{"compound": "SrFePd3C", "space_group": "Pnma", "method": "PBE", "a [Å]": 6.146, "unit-cell edge length b [Å]": 5.693, "lattice parameter c [Å]": 11.28}
{"compound": "Cd5Zn3S7Se", "space_group": "P3m1", "method": "PBE", "a [Å]": 4.076, "lattice parameter c [Å]": 26.98, "theoretical density [g cm⁻³]": 4.541, "mean nearest-neighbor separation [Å]": 2.474}
{"compound": "AuAgTe4", "space_group": "P2/c", "system": "+1.5% uniaxial strain along [010]", "method": "r2SCAN", "a [Å]": 8.969, "unit-cell edge length b [Å]": 4.687, "lattice parameter c [Å]": 10.21, "theoretical density [g cm⁻³]": 7.598, "mean nearest-neighbor separation [Å]": 2.710, "minimum first-shell distance around Te [Å]": 2.686, "expt.": "AuAgTe4 (P2/c): b = 4.478 Å (X-ray structure refinement, on the paper's own axes); unstrained AuAgTe4 (sylvanite, P2/c): density = 8.161 g/cm³"}
{"compound": "monoclinic NbSi4W", "space_group": "P21/m", "method": "PBEsol", "a [Å]": 4.598, "unit-cell edge length b [Å]": 4.569, "lattice parameter c [Å]": 7.932, "theoretical density [g cm⁻³]": 7.754, "mean nearest-neighbor separation [Å]": 2.629, "β angle of the conventional unit cell [degrees]": 90.50}
{"compound": "orthorhombic Mo3PtTe8", "space_group": "Pmm2", "system": "+1.5% biaxial strain parallel to (010)", "method": "rVV10", "a [Å]": 3.665, "unit-cell edge length b [Å]": 13.95, "lattice parameter c [Å]": 6.419, "theoretical density [g cm⁻³]": 7.608, "mean nearest-neighbor separation [Å]": 2.773, "minimum first-shell distance around Mo [Å]": 2.757}
{"compound": "Zn4SeS3", "space_group": "P-43m", "system": "at 15 GPa", "method": "PBEsol", "a [Å]": 5.173, "theoretical density [g cm⁻³]": 5.238, "mean nearest-neighbor separation [Å]": 2.230, "minimum first-shell distance around S [Å]": 2.219, "longest S–neighbour distance in the first coordination sphere [Å]": 2.219, "relative volume variation [%]": -13.46}
{"compound": "Au3Cu3Sn5Bi", "space_group": "P3m1", "system": "+1.6% biaxial strain in the (0001) plane", "method": "r2SCAN", "a [Å]": 4.366, "lattice parameter c [Å]": 15.79, "theoretical density [g cm⁻³]": 10.09, "mean nearest-neighbor separation [Å]": 2.698, "minimum first-shell distance around Bi [Å]": 2.823, "longest Bi–neighbour distance in the first coordination sphere [Å]": 2.823}
{"compound": "ZrSSe", "system": "sheet", "method": "PBE", "a [Å]": 3.735, "mean nearest-neighbor separation [Å]": 2.613, "thickness t measured between outermost atomic centres [Å]": 3.028}